Crystal & Symmetry & Functional & Remark & Formation energy from the elements [eV atom⁻¹] & experiment \\
\hline
LuAgPb & P6_3mc & r2SCAN-L & doubtful: it includes the strain energy of another functional's geometry & -0.29 & - \\
Sc6Al2O & Fm-3m & hybrid DFT (HSE06) & doubtful: it includes the strain energy of another functional's geometry & -0.93 & - \\
BaSi2 & P6/mmm & OFR2 & - & -0.40 & BaSi2 (Pnma): formation enthalpy -0.484 eV/atom (powder, Knudsen effusion vapour pressures) \\
Cu8Ge & I4/mmm & PET-OMat-S (machine-learned potential) & - & 0.00 & - \\